DFT results

formula & symmetry & functional & calculated band gap [eV] & experiment \\
\hline
trilithium vanadate & C2/m & HSE06 & 2.38 & Li3VO4 (Pmn21): optical gap 3.87 eV (single crystal, UV-visible transmission edge) \\
NaCl-type gallium mononitride & - & HSE06 & 1.87 & GaN (P63mc): band gap 3.34 eV \\